DFT results

Calculations on PtNiCu2 in R-3m with PBEsol yield an atomic volume of 12.3 Å3/atom. Calculations on beta-TaNO in P21/c with r2SCAN yield a calculated smallest direct gap of 2.582 eV. In experiments on it, the smallest direct gap is 2.67 eV (powder, optical). With PBEsol, we obtain for ordered Sn₀.₅Ge₀.₅O₂ in Cmmm, #65 (uniaxial strain ε = +1.2% along [010]) a calculated band gap of 0.92 eV. Calculations on zinc-blende ZnSe with revPBE+D3(BJ) yield a calculated smallest direct gap of 1.496 eV. Experimentally, it has a band gap of 2.8 eV (bulk).